Calculated properties

[r2SCAN] Ba2ZrSTe2Se (space group Immm, orthorhombic): cell volume per atom = 33.1 A^3/atom
[GFN1-xTB (tight binding)] Si3Ge5 (space group R3m, rhombohedral): cell volume per atom = 23.4 A^3/atom
[HSE06+D3(BJ)] WMo2S3Se3 (space group Cm, monoclinic): cell volume per atom = 17.8 A^3/atom
[r2SCAN] Mg6TiO8 (space group Fm-3m, cubic), ε_[001] = +2%, uniaxial: cell volume per atom = 10.1 A^3/atom
[r2SCAN] 1:2 ordered perovskite Ba3MgTa2O9, under 9 GPa pressure: cell volume per atom = 13.0 A^3/atom; vs observed: Ba3MgTa2O9 (P-3m1) at ambient pressure: volume 13.65 Å³/atom (diffraction)
[r²SCAN+D3(BJ)-ATM] C16H6F4N2O2 (space group P21/c, monoclinic), under 4 GPa pressure: cell volume per atom = 8.7 A^3/atom; vs observed: C16H6F4N2O2 (P21/c) at ambient pressure: volume 10.29 Å³/atom (100 K, diffraction)
[rVV10] C2H8ClN5O (space group P-1, triclinic), under 6 GPa pressure: cell volume per atom = 7.8 A^3/atom; vs observed: C2H8ClN5O (P-1) at ambient pressure: volume 9.67 Å³/atom (120 K, diffraction)
[r2SCAN] Sr3NiO4 (space group Pm-3m, cubic) (remark: not the ground state): cell volume per atom = 15.4 A^3/atom
[r2SCAN] SrCaNb2O6 (space group I-42m): cell volume per atom = 12.8 A^3/atom
[PBEsol] MgCdS2 (space group Pmc21, orthorhombic): cell volume per atom = 23.6 A^3/atom
[optB88-vdW] CsKSe (space group P4/nmm, tetragonal): cell volume per atom = 39.0 A^3/atom
[PBEsol] ErTl3 (space group Pm-3m): cell volume per atom = 26.0 A^3/atom; vs observed: volume 25.32 Å³/atom (diffraction)
[PET-MAD-S 1.6 (machine-learned potential)] Be2Hf (space group P6/mmm, hexagonal), ε_[11-20] = +1.5%, uniaxial: cell volume per atom = 13.2 A^3/atom
[LDA] Ni3In (space group Pm-3m): cell volume per atom = 12.2 A^3/atom
[PBEsol] LaNi3PtIn6 (space group Amm2, orthorhombic): cell volume per atom = 19.0 A^3/atom
[r²SCAN+rVV10] Sn2Sb2Te5 (space group P-3m1, trigonal): cell volume per atom = 32.5 A^3/atom
[LDA] rhombohedral graphite (C) (space group R-3m, rhombohedral), under 8 GPa pressure: cell volume per atom = 7.4 A^3/atom; vs observed: C (R-3m) at ambient pressure: volume 8.74 Å³/atom (diffraction)
[PBEsol] Pd3Cd (space group P63/mmc, hexagonal): cell volume per atom = 15.6 A^3/atom
[r²SCAN+SOC] La2BiTe (space group Pmmn, orthorhombic): cell volume per atom = 35.5 A^3/atom
[PBEsol] Ni4Mn3Fe (space group I4/mmm, tetragonal): cell volume per atom = 11.5 A^3/atom
[SevenNet-0 (machine-learned potential)] CaSnS3 (space group Pm-3m, cubic), under 12 GPa pressure: cell volume per atom = 21.6 A^3/atom
[SevenNet-l3i5 (machine-learned potential)] Cu2CdIn2Se5 (space group Cm, monoclinic), (001) plane strained biaxially by +0.8%: cell volume per atom = 26.4 A^3/atom
[HSE06] SrCaAg2AsP (space group P-3m1, trigonal), (0001) plane strained biaxially by -1.5%: cell volume per atom = 22.5 A^3/atom
[BEEF-vdW] Au2Cu3 (space group I4/mmm, tetragonal): cell volume per atom = 14.9 A^3/atom